CdCuO₆Se₂ in No. 14 by SCAN => lattice constant a 7.496 Å, b 10.440 Å, lattice parameter c 7.261 Å, lattice parameter β 93.71 °
spinel cadmium chromite, on the r2SCAN+U structure by HSE06 (remark: on the structure from r²SCAN+U, of the electrons alone, at long wavelengths) => refraction index 2.11, birefringence Δn 0.000
TmAu3 in Pmmn by MS2 => V/N 18.5 Å^3/atom [experimental value: volume = 18.83 Å³/atom (diffraction)]
rock-salt lanthanum monotelluride in No. 225 by PBE0 => elastic stiffness constant C33 153 GPa, elastic stiffness constant C44 7.4 GPa, elastic stiffness constant C66 7.4 GPa
Au₂V in No. 63 by rev-vdW-DF2 => V/N 16.4 Å^3/atom [experimental value: volume = 15.93 Å³/atom (diffraction)]
beta-cadmium tellurite in No. 62 by BLYP => formation energy from the elements -1.08 eV atom⁻¹ [experimental value: CdTeO3 (phase not stated): formation enthalpy = -645.6 kJ/mol (crystalline)]
Ca₂MgSi₂O₇ (dicalcium magnesium disilicate) in No. 113 by r2SCAN+D3 => elastic stiffness constant C33 169 GPa, elastic stiffness constant C44 31.3 GPa, elastic stiffness constant C66 64.0 GPa [experimental value: C33 = 151 GPa (295 K, piezoelectric resonance), C44 = 30 GPa (295 K, piezoelectric resonance), C66 = 54 GPa (295 K, piezoelectric resonance)]
LiO₈W₂Yb in No. 13 by r2SCAN0 => spin magnetic moment of Yb 0.99 μ_B
wadeite-type potassium tetrasilicate by PET-MAD (a learned potential that was trained on r2SCAN), at its own relaxed structure and not DFT's => V/N 12.0 Å^3/atom [experimental value: volume = 12.00 Å³/atom (diffraction)]
Ga₂GeS₆Sn in No. 43, on the r2SCAN+rVV10 structure by HLE17 => calculated electronic band gap 1.56 eV
F₆GdK₃ in No. 14 by rVV10 => formation energy from the elements -3.43 eV atom⁻¹
wurtzite-derived beryllium silicon nitride by B3LYP => V/N 8.4 Å^3/atom [experimental value: volume = 8.36 Å³/atom (diffraction)]
Al₂₀LaV₂ in No. 227 by vdW-DF-cx => lattice constant a 14.537 Å [experimental value: a = 14.623 Å (293 K, diffraction)]
LaNiC₂ (lanthanum nickel carbide) in No. 38 by MS2 => compressional wave velocity vp 6.20 km s⁻¹, shear wave velocity 3.57 km s⁻¹, Debye temperature θD 490 K [experimental value: Debye temperature = 445 K (orthorhombic Amm2, calorimetric, low-temperature specific heat)]
Ti2GaN in P63/mmc by PBE => V/N 13.1 Å^3/atom
half-Heusler MnNiSb by rev-vdW-DF2 => net magnetization 1.33 μB/atom [experimental value: saturation moment per atom = 1.33 μB (C1_b half-Heusler)]